When Pt₆Ag₂Zn (Fmmm) (+2.4% biaxial strain parallel to (001)) is calculated with PET-OMAD-S (machine-learned potential), the energy relative to the unstrained cell is 11.90 meV/atom and the mean in-plane stress, positive in tension is 4.801 GPa.

We ran DFT-PBEsol on Ti₃Co₂Ga₃ (P-62m) and found that its formation energy is -0.54 eV/atom.

When SiSe₂ (C222₁) is calculated with TPSS (remark: doubtful), the hole mass (harmonic mean over directions) is 2.731 m_e.

When Lu₂NBi (P4/nmm) (at 4 gigapascals) is calculated with DFT-PBEsol, the volume is 20.2 Å³/atom.

We ran DFT-HSE06 on NiCu₂ (Cmcm) and found that its elastic Debye temperature is 384.1 K.

We ran vdW-DF2 on AlVO3 (C2/m) (spins parallel) and found that its magnetic moment is 0.40 μB/atom.

We ran WC on spinel Mg₂GeO₄ (at 7.5 gigapascals) and found that its electron effective mass is 0.32 m_e.

When Hf6NO (P-3) is calculated with MACE-MPA-0 (machine-learned potential), the shear modulus (Hill average) is 66.53 GPa, the Young's modulus (Hill average) is 176.3 GPa, the highest zone-centre vibration of the computed cell is 479.9 cm⁻¹, the energy relative to the R-3 order is -2.189 meV/atom, the Poisson's ratio (Hill average) is 0.325 and the longitudinal speed of sound in a polycrystal is 4.402 km/s.

We ran DFT-PBEsol on Y₃GaSe₂ (Immm) and found that its formation energy is -1.50 eV/atom.

When PbRuO3 (Pnma) is calculated with PBEsol+DMFT, the largest lasting moment of a d shell in the paramagnet is 0.867 μB, the largest instantaneous moment of a d shell is 1.699 μB and the mass enhancement of the quasiparticles is 1.930.

We ran DFT (LDA) on CaPb₂Te₃ (Immm) and found that its transverse speed of sound in a polycrystal is 1.936 km/s and its elastic Debye temperature is 201.2 K.

When Zn₃InGaSe₆ (R3) is calculated with DFT-PBEsol, the volume is 24.2 Å³/atom.

We ran HSE12s on AuAg₂Sn₄ (C2/m) (-3% biaxial strain parallel to (001)) and found that its density of states within about 0.2 eV of the Fermi level is 0.328 states/eV per atom.

We ran DFT-r2SCAN on AgCu₃Zn₄ (P4/mmm) (-1.5% strain applied along the [001] axis) and found that its density of states within about 0.2 eV of the Fermi level is 0.231 states/eV per atom.

We ran r2SCAN+rVV10 on PbAs (C2/m) (uniaxially strained by -4.5% along [001], zero transverse strain) and found that its mean distance to the nearest neighbour is 2.594 Å, its shortest distance from As to its first shell of neighbours is 2.407 Å and its longest distance from As to its first shell of neighbours is 2.412 Å.

We ran DFT-PBEsol on Cr₂Ru₃Rh₃Hg₄ (Pmmm) and found that its volume is 15.2 Å³/atom.

We ran PBEsol+DMFT on Sc₄CoPd₂Zn (R-3m) and found that its largest lasting moment of a d shell in the paramagnet is 0.196 μB, its largest instantaneous moment of a d shell is 1.441 μB and its mass enhancement of the quasiparticles is 1.090.

When La₄PdO₇ (C2/m) is calculated with DFT-r2SCAN, the volume is 15.4 Å³/atom. In the lab, it shows a volume of 15.51 Å³/atom (diffraction).

We ran PET-MAD-S 1.6+D3(BJ) (machine-learned potential) on Li₂TeI₆ (R-3) (remark: without LO-TO splitting) and found that its highest zone-center phonon is 243 cm-1.

We ran DFT-PBEsol on ZrTi₂Pt₂NiGe₃ (P1) (P1-ordered, unlike-pair fraction 56%) and found that its longitudinal speed of sound in a polycrystal is 5.241 km/s, its transverse speed of sound in a polycrystal is 2.755 km/s and its elastic Debye temperature is 356.2 K.

We ran PET-OMat-S (machine-learned potential) on CsRbPtH₄ (I-4m2) and found that its lowest optical phonon at the zone centre (negative if imaginary) is 56.91 cm⁻¹.

When LiOH (R3m) is calculated with SevenNet-l3i5 (machine-learned potential), the shear modulus (Hill average) is 26.07 GPa, the Young's modulus (Hill average) is 65.68 GPa, the elastic constant C11 is 92.28 GPa, the elastic constant C12 is 36.21 GPa, the elastic constant C13 is 17.04 GPa and the elastic constant C33 is 87.21 GPa.

When HfO₂ (Pmn2₁) is calculated with PET-OMAD-S+D3(BJ) (machine-learned potential), the volume is 10.8 Å³/atom. As measured, HfO2 (P21/c) has a volume of 11.53 Å³/atom (diffraction).

When In₂VAsO₈ (I-4) is calculated with AM05, the formation energy is -1.63 eV/atom.

We ran DFT-PBEsol on Mn₂Fe₃Co₅ (P4/mmm) (at 3 gigapascals) and found that its density of states within about 0.2 eV of the Fermi level is 1.369 states/eV per atom, its spin polarisation near the Fermi level is 27.67 % and its largest spin moment on one atom is 2.033 μB.

We ran r2SCAN+D3(BJ) on W₄Se₅S₃ (Cm) (+1.5% strain applied along the [010] axis) and found that its volume is 19.8 Å³/atom.

When TlBiTe (Pnma) is calculated with vdW-DF-cx, the computed band gap is 0.00 eV.

We ran PET-OMat-S (machine-learned potential) on VPdN₂ (I-42d) and found that its bulk modulus is 173 GPa.

We ran SevenNet-l3i5 (machine-learned potential) on Co₄PtNi₄ (I4/mmm) and found that its shear modulus (Hill average) is 102.6 GPa, its Young's modulus (Hill average) is 268.2 GPa, its elastic constant C11 is 389.0 GPa, its elastic constant C12 is 100.9 GPa, its elastic constant C13 is 195.0 GPa and its elastic constant C33 is 322.9 GPa.

When LuSeH (P-6m2) is calculated with DFT-r2SCAN, the formation energy is -1.56 eV/atom.

We ran PBE0 on CsSiS3 (P-1) and found that its computed smallest direct gap is 4.220 eV.

When CrPt4Cu3 (I4/mmm) is calculated with MACE-MPA-0 (machine-learned potential), the bulk modulus is 184 GPa.